DFT results

- GaB2P3 in No. 119: PET-OMAD-S (machine-learned potential) lowest optical-branch frequency at the BZ center (negative for an imaginary mode) 130.7 cm^-1
- ordered CdSe0.5Te0.5 in No. 156: DFT-LDA atomic volume 30 Å³/atom
- ordered Hf0.5Ti0.5N in No. 59: PBE+rVV10L calculated band gap 0.0 eV
- tungsten molybdenum oxide W2MoO9 in No. 65, +3% (001) biaxial strain, out-of-plane dimension fixed: DFT (PBE) calculated minimum direct band gap 0.775 eV
- LaScAl2O6 in R32: DFT (PBE) atomic volume 11 Å³/atom
- scandium tantalum niobium oxide Sc2TaNbO8 in No. 82: r2SCAN meta-GGA calculated minimum direct band gap 4.192 eV
- ordered In1.5Al0.5O3 in No. 146, +1.5% (11-20) biaxial strain, out-of-plane dimension fixed: r2SCAN meta-GGA average nearest-neighbor distance 2.012 Å, distance from indium to the closest atom in its first coordination shell 2.120 Å, longest In–X distance (X = first-shell neighbor) 2.321 Å
- WSiC2 in No. 186, uniaxial strain ∥ [11-20]: +1.5%: DFT (PBE) density of states within about 0.2 eV of the Fermi energy 0.352 states/eV per atom, energy difference ΔE with respect to the unstrained lattice 2.514 meV/atom, uniaxial normal stress (compression negative) 4.978 GPa
- BaSb2 in P21/m, +2.4% uniaxial strain along [001]: DFT (PBEsol) (remark: doubtful) density of states within about 0.2 eV of the Fermi energy 0.161 states/eV per atom
- Ti2S2SeTe, sheet, at the lattice parameters of Zr2S2SeTe: r2SCAN meta-GGA (remark: doubtful) conduction band minimum below the vacuum level 5.2 eV
- zinc oxide ZnO in No. 216, biaxial ε∥ = +1.5%, (111) plane: rigid-ion Morse (force field) atomic volume 12 Å³/atom [observed: unstrained ZnO (P63mc): volume 11.90 Å³/atom (293 K, diffraction)]
- CuTaO3 in R-3c: vdW-DF-C09 shear modulus (VRH average) 71.20 GPa, isotropic Young's modulus in the Voigt–Reuss–Hill (VRH) scheme 194.1 GPa, frequency of the highest optical mode at Γ in the computed cell 843.9 cm^-1, Poisson's ratio from the Hill-averaged bulk and shear moduli 0.363, vL (polycrystal) 6.121 km s⁻¹, aggregate shear-wave velocity VS 2.841 km s⁻¹